Computed values

Calculations on C2H8FN4O4P [Cc] (-1.5% uniaxial strain along [001], other dimensions held) with DD-RSH-CAM yield a calculated smallest valence-to-conduction band gap at the same k-point of 9.626 eV.
With HSE, we obtain for rhombohedral MgCd₄S₃Te₂ [R3m, rhombohedral] (-1.5% uniaxial strain along [0001]) a calculated smallest valence-to-conduction band gap at the same k-point of 1.115 eV, a strain energy of 1.386 meV atom⁻¹ and a σ (uniaxial, tension positive) of -0.930 GPa.
With HSE, we obtain for orthorhombic Ca₃GeO [Imma, orthorhombic] (+1% uniaxial strain along [100]) a calculated smallest valence-to-conduction band gap at the same k-point of 0.583 eV, a strain energy of 0.808 meV atom⁻¹ and a σ (uniaxial, tension positive) of 1.223 GPa. In the lab, Ca3GeO (Imma) shows an optical gap of 0.8 eV (from a Tauc plot for a direct gap, at room temperature, by diffuse reflectance, on a pressed powder).
With DD-PBE0, we obtain for 4H-ZnS (+1% biaxial strain in the (11-20) plane) a calculated smallest valence-to-conduction band gap at the same k-point of 3.188 eV and a median energy of optical transitions of 7.393 eV. When unstrained ZnS (4H, P63mc) is measured, the band gap is 3.85 eV.